First-principles data

Q: What does DFT (PBE) give for Ag in Fm-3m?
A: The average volume per atom is 17.8 Å^3/atom.
As measured, Ag (Fm-3m) has a volume of 16.87 Å³/atom (diffraction).

Task: estimate the DFT (PBE) result for GaIn2AsSb2 in No. 156.
Answer: average volume per atom 31.8 Å^3/atom

Task: estimate the PET-MAD-S 1.6+D3(BJ) (machine-learned potential) result for In3Al3P4As2 in No. 8.
Answer: average volume per atom 23.5 Å^3/atom

Q: What does DFT (PBE) give for KNaTaNbO6 in Pmmm?
A: The average volume per atom is 12.9 Å^3/atom.

Q: What does DFT (PBE) give for zirconium nitride (ZrN) in No. 194?
A: The average volume per atom is 12.2 Å^3/atom.
Experiment gives ZrN (Fm-3m) a volume of 11.99 Å³/atom (diffraction).

Task: estimate the PET-OMat-S+D3(BJ) (machine-learned potential) result for cuprite-type silver oxide.
Answer: average volume per atom 17.9 Å^3/atom
In the lab, Ag2O (Pn-3m) shows a volume of 17.50 Å³/atom (diffraction).

Q: What does PBE+D3(BJ) give for B1 lithium chloride?
A: The average volume per atom is 16.1 Å^3/atom.
In the lab, it shows a volume of 17.00 Å³/atom (diffraction).

Q: What does DFT (PBEsol) give for CdHgSeTe in R3m?
A: The average volume per atom is 31.5 Å^3/atom.

Q: What does DFT (PBE) give for ordered In0.4Al0.6P0.4As0.6 in No. 8?
A: The average volume per atom is 24.6 Å^3/atom.

Q: What does DFT (PBE) give for ferroelectric LiTaO3 in R3c?
A: The average volume per atom is 10.8 Å^3/atom.
When it is measured, the volume is 10.57 Å³/atom (293 K, diffraction).

Task: estimate the PET-MAD-S 1.6+D3(BJ) (machine-learned potential) result for GaAl3PN3 in No. 186.
Answer: average volume per atom 12.6 Å^3/atom

Task: estimate the PBE+D3(BJ) result for BiSbSeS2 in No. 160.
Answer: average volume per atom 25.4 Å^3/atom

Task: estimate the PET-OMAD-S+D3(BJ) (machine-learned potential) result for BiSbSe3 in No. 160.
Answer: average volume per atom 25.7 Å^3/atom

Q: What does SevenNet-0 (machine-learned potential) give for MnP-type tungsten phosphide?
A: The average volume per atom is 14.7 Å^3/atom.
In experiments on it, the volume is 14.39 Å³/atom (diffraction).

Q: What does PBE+D3(BJ) give for ZnSnTe2 in No. 160?
A: The average volume per atom is 32.0 Å^3/atom.

Q: What does DFT (PBE) give for HYO2 in No. 31?
A: The average volume per atom is 11.7 Å^3/atom.

Task: estimate the DFT (PBE) result for hexagonal close-packed aluminum.
Answer: average volume per atom 16.6 Å^3/atom
In the lab, Al (Fm-3m) shows a volume of 16.60 Å³/atom (diffraction).

Q: What does DFT (PBEsol) give for V4MoWO16 in C2 (remark: doubtful: it relaxed to a cell whose proportions differ from the given one's by over 8%)?
A: The average volume per atom is 12.8 Å^3/atom.

Task: estimate the DFT (PBEsol) result for InAlO3 in Cm.
Answer: average volume per atom 11.1 Å^3/atom

Q: What does DFT (PBE) give for WVO4 in Cmmm?
A: The average volume per atom is 10.9 Å^3/atom.

Q: What does MACE-MPA-0 (machine-learned potential) give for ordered Al0.25In0.75Sb in No. 215?
A: The average volume per atom is 34.4 Å^3/atom.

Q: What does DFT (PBEsol) give for Al3CuNi2 in No. 65?
A: The average volume per atom is 12.1 Å^3/atom.

Task: estimate the DFT (PBE) result for ordered Al0.25Ga0.75As in No. 8.
Answer: average volume per atom 23.7 Å^3/atom

Q: What does PBE+D3(BJ) give for ZB indium arsenide?
A: The average volume per atom is 28.8 Å^3/atom.
Experiment gives it a volume of 27.79 Å³/atom (diffraction).